Calculated properties

Crystal & Space group & Case & Functional & Remark & Result & expt. \\
\hline
SSeW & P-6m2 & P-6m2 order with 35% unlike pairs & GFN1-xTB (tight binding) & - & total-energy difference E − E(ordered P3m1) -0.602 meV atom⁻¹ & - \\
Ni3PtSi4Ti4 & Pm & +1.2% biaxial strain in the (001) plane & r2SCAN & - & cell volume per atom 13.6 Å³ per atom & - \\
Br3I3Rb2S & R3m & +1.5% shear strain between [0001] and [1-100] & PBE0@PBE & - & computed bandgap 2.18 eV & - \\
Al3InMg10 & Cm & - & PET-MAD-S 1.6 (machine-learned potential) & - & cell volume per atom 21.5 Å³ per atom & - \\
Ta2N2PI & Pc & - & PBE+D3(BJ) & - & density of electronic states g(E) within roughly 0.4 eV on either side of the Fermi level 0.390 states/eV per atom & - \\
Au4Cr & I4/m & spins alternating (110) planes & PBE & - & density of electronic states g(E) within roughly 0.4 eV on either side of the Fermi level 0.451 states/eV per atom; largest atomic spin magnetic moment 3.564 μB; energy relative to the FM-initialized state -57.64 meV per Cr atom & Au4Cr (Au4X structure, I4/m): ordered moment 3.2 μB (for Cr, literature magnetic measurement) \\
Au2GeInLa2 & P3m1 & - & PET-MAD-S 1.6 (machine-learned potential) & - & cell volume per atom 25.2 Å³ per atom & - \\
GeSi3C6 & Cm & +2.4% biaxial strain in the (010) plane, other dimensions held & r2SCAN & - & avg. NN distance rNN 1.748 Å; minimum first-shell coordination distance d_min of C 1.566 Å; longest C–X distance (X = first-shell neighbor) 1.694 Å & - \\
MgPbSe2 & P4mm & at 2 GPa & rVV10 & - & cell volume per atom 26.6 Å³ per atom & - \\
Hf3O8Ti & P-4m2 & - & r2SCAN & doubtful & hole effective mass mh* harmonically averaged over directions 1.232 m_0 & - \\
MgO2Zn & R-3m & - & LDA & - & cell volume per atom 9.4 Å³ per atom & - \\
Si2TaTi & P-6m2 & -1.2% uniaxial strain along [001] & PBEsol & - & density of electronic states g(E) within roughly 0.2 eV on either side of the Fermi level 0.432 states/eV per atom; avg. Fermi velocity vF 6.347 10⁵ m/s & - \\